sphalerite ZnSe; HSEsol; average volume per atom: 22.4 Å³ per atom; vs measured: volume 22.55 Å³/atom (diffraction)
orthorhombic sodium calcium manganese oxide (NaCaMn2O5) (No. 26); r2SCAN meta-GGA; average volume per atom: 11.2 Å³ per atom
SrCo2V2O8 (I41cd); r²SCAN+U; average volume per atom: 12.2 Å³ per atom
triclinic ordered Na0.5Li0.5BeN (No. 2); r²SCAN+rVV10; average volume per atom: 9.6 Å³ per atom
monoclinic Cr(SO4)(OH) (No. 15); DFT (PBE); average volume per atom: 10.9 Å³ per atom
orthorhombic barium lanthanum manganese oxide (Ba2La2Mn4O11) (No. 65); r²SCAN+U; average volume per atom: 12.9 Å³ per atom
Cs2ZrF6 (Fm-3m); r²SCAN0; average volume per atom: 21.8 Å³ per atom; vs measured: Cs2ZrF6 (P-3m1): volume 19.81 Å³/atom (diffraction)
BeAl2S4 (Pmn21); r2SCAN meta-GGA; average volume per atom: 19.4 Å³ per atom